Computed values

[PBE] NiAgCo2 [P4/mmm, tetragonal]: net magnetic moment μ = 1.0 μB per atom
[PBE] H2SnMoO6 [R-3]: hole effective mass mh* harmonically averaged over directions = 1.124 m₀
[LDA] open-framework Si (Si24) [Cmcm, orthorhombic]: mean atomic volume = 21 Å3/atom; vs expt.: Si (Fd-3m): volume = 20.02 Å³/atom (diffraction)
[PBE+U] SrCr3Fe4O12 [Im-3, cubic]: unit-cell edge length a = 7.545 Å
[r²SCAN] CSi3 [R3m]: average DOS within approximately ±0.2 eV of the Fermi level = 0.169 states/eV per atom, mean carrier speed at the Fermi energy = 6.596 10⁵ m/s
[MS2] ZrVN2 [P-6m2]: computed band gap Eg = 0.0 eV
[r²SCAN] ordered HfW0.5Mo0.5N2 [C2/m, monoclinic], ε_[010] = +2.4%, uniaxial: average DOS within approximately ±0.2 eV of the Fermi level = 0.258 states/eV per atom, total energy per atom referenced to zero strain = 7.699 meV/atom, tension-positive uniaxial stress = 9.241 GPa
[PET-OMat-S (machine-learned potential)] TaNbAl6 [C2/m] (remark: without LO-TO splitting): maximum zone-center phonon frequency (no LO-TO splitting) = 350 1/cm